At the r²SCAN level, cubic AuRa₂Sb (Fm3̄m) shows an εs of 23.9. According to r²SCAN+rVV10, trigonal Y₂ONF (P3̄m1) has a ρ of 5.46 g/cc, an energy above the lowest-energy combination of other phases of 92 meV/atom and a cohesive energy of 6.73 eV atom⁻¹. At the r²SCAN with the coupling to phonons level, Ti2Cu2SiP (P4mm) shows a Sommerfeld constant γ from r2SCAN of 9.22 mJ/(mol K²). At the r²SCAN level, orthorhombic CuZnC₃N₃ (Ima2) shows a magnetization M of 0.00 μB/atom. At the HSE06 level, cubic double perovskite strontium magnesium tungstate shows a calculated direct band gap of 4.42 eV. As measured, Sr2MgWO6 (I4/m) has an optical gap of 3.6 eV (onset of absorption, approximate). At the PBEsol level, tetragonal Sr₂Rb₄Sb₂O (I4/mmm) shows a formation energy per atom of -0.96 eV atom⁻¹. According to a calculation of effective masses (r²SCAN on HSE06's structure, without spin-orbit coupling), spinel magnesium orthogermanate has an average hole effective mass of 2.55 mₑ, an electron density-of-states effective mass of 0.35 mₑ, a lightest principal electron mass of 0.36 mₑ, a m*e along the heaviest axis of 0.36 mₑ, a vertical energy gap from the conduction band edge to the next band up of 1.50 eV and a hole DOS mass of 8.22 mₑ. According to r²SCAN+rVV10, trigonal sodium tin bromide (P31c) has a formation energy per atom of -1.18 eV atom⁻¹. At the r²SCAN+rVV10 level, hexagonal CuYSi (P6₃/mmc) shows an average volume per atom of 18.4 Å³ per atom. Experimentally, CuYSi (P63/mmc) has a volume of 18.49 Å³/atom (diffraction). At the a switching path level, monoclinic SnCa₂Ge₃Te₆ (Pm) shows an ideal switching field of 5.3 MV/cm. At the G₀W₀@r²SCAN level, alpha-rhodium(III) oxide shows a lowest direct QP gap from one-shot GW starting from r2SCAN of 1.78 eV and a difference between the direct and fundamental band gaps (G0W0 from r2SCAN) of 0.17 eV. When Rh2O3 (III, Pbca) is measured, the band gap is 1.2 eV. At the Boltzmann equation in PET-MAD, on a structure that the potential relaxed and DFT didn't level, monoclinic Hf₂AgNa₃O₆ (C2/m) (temperature: 300) shows an orientationally averaged κph at T = 300 K from the BTE with MLIP force constants of 1.98 W/(m K), a largest eigenvalue of the κl tensor at 300 K (MLIP + BTE) of 2.51 W/(m K), a lowest principal lattice thermal conductivity (LTC) at 300 K from a phonon BTE calculation with a machine learning potential (MLP) of 1.38 W/(m K), a κL,max/κL,min at 300 K (MLIP, BTE) of 1.81, an isotropic average of κl at 300 K in the absence of isotopic disorder (MLFF-based Boltzmann transport calculation) of 1.98 W/(m K) and a phonon ⟨Γ/ω⟩ at 300 K (MLIP, BTE) of 5.5 %.